HgZn2In2O6 (space group R3m) by MACE-MPA-0 (machine-learned potential) (remark: doubtful: the cell is unstable against strain in DFT) -> G_VRH 28.34 GPa, E_VRH 78.85 GPa, elastic stiffness constant C11 176.5 GPa, elastic stiffness constant C12 116.5 GPa, elastic stiffness constant C13 79.19 GPa, elastic stiffness constant C33 186.8 GPa
InGa3PSb3 (space group P3m1, trigonal) by r²SCAN (remark: without LO-TO splitting) -> highest optical phonon frequency at Γ 318 1/cm
NbZr2CN2 (space group I4mm, tetragonal) by PBEsol+DMFT -> largest long-lived d-shell local moment in the paramagnetic state 0.101 μ_B, largest instantaneous d-shell moment m_inst 1.621 μ_B, effective mass enhancement 1.067
Ba2La4SO7 (space group R3m, rhombohedral), (0001) in-plane biaxial strain of +4.5% by DD-RSH-CAM -> calculated band gap E_g 5.57 eV
RuPt3 (space group Cmmm) by GGA-PBEsol -> formation enthalpy 0.06 eV per atom
InAl2 (space group I4/mmm, tetragonal) by GGA-PBEsol -> formation enthalpy 0.11 eV per atom
Co7Al2 (space group P-3m1, trigonal) by PET-OMat-S (machine-learned potential) -> formation enthalpy -0.18 eV per atom
LaOBr (space group P4/nmm, tetragonal), under an applied pressure of 1 GPa by HSE -> atomic volume 21.4 Å³ per atom [experiment: LaOBr (P4/nmm) at ambient pressure: volume = 21.31 Å³/atom (diffraction)]